Computed values

| crystal | symmetry | system | method | remark | result | expt. |
|---|---|---|---|---|---|---|
| AgCd$_3$Sc$_4$ | #123 | (110) surface plane | r2SCAN | - | workfunction 3.89 eV | - |
| B$_2$Ca$_3$Ni$_6$Si | #166 | - | r2SCAN | - | cell volume per atom 13.3 Å³/atom | - |
| MoRu$_7$ | #187 | (0001) surface plane | the study of adsorption in the RPA (on RPBE's orbitals and structures) | - | E$_{top}$ − E$_{other}$ for CO (RPA, most favorable other site) -0.09 eV | - |
| Na2RuONBr5 | Pnma | - | r²SCAN+rVV10 | - | formation enthalpy -0.93 eV per atom | - |
| GaNbO4 | Cmmm | - | r2SCAN | - | cell volume per atom 10.9 Å³/atom | GaNbO4 (C2): volume 12.59 Å³/atom (diffraction) |
| NaSe$_4$Tl$_3$ | #124 | (110) surface plane | r²SCAN+rVV10 | may be polar | surface energy σ 0.60 J m⁻² | - |
| Bi$_3$SbTe$_6$ | #11 | interstitial gallium atom (Ga$_\text{i}$) | a hydrogen-like model (on r²SCAN+rVV10's band mass) | a hydrogen-like estimate | donor transition level below the conduction band minimum 0.00 eV | - |
| HfN$_3$Sc$_2$ | #164 | (11-22) surface plane, sites: 1 | RPA, on RPBE's structures | - | hydrogen adsorption energy in the random phase approximation -1.41 eV; sulfur adsorption energy in the random phase approximation -4.11 eV; RPA adsorption energy difference ΔE_H* − ΔE_S* 2.70 eV | - |